Calculated properties

- ZnNiFe4O8 (R3m): r2SCAN+U Zn 3d orbital occupancy per atom 9.9, band center ε_3d − E_VBM of occupied Zn states -4.91 eV, Ni 3d orbital occupancy per atom 8.1, band center ε_3d − E_VBM of occupied Ni states -3.38 eV, Fe 3d orbital occupancy per atom 5.6, band center ε_3d − E_VBM of occupied Fe states -6.08 eV
- Sr2HfCl8 (C2/m): r2SCAN + SOC SOC-corrected r2SCAN band gap 4.16 eV
- NdSbOSe2 (P4/nmm): r2SCAN+rVV10 nearest-neighbour bond length d(Nd–O) 2.34 Å, nearest-neighbour bond length d(Sb–Se) 2.54 Å
- Ba2BiNbO6 (C2/m): HSE06 calculated E_g^dir 3.14 eV, calculated fundamental gap including spin–orbit effects 2.66 eV, calculated E_g^dir (with SOC) 2.72 eV; vs experimental value: Ba2BiNbO6 (double perovskite, R-3): smallest direct gap 3.24 eV (film, UV-vis transmission and reflection), band gap 2.8 eV (film, 300 K, UV-vis-NIR absorption)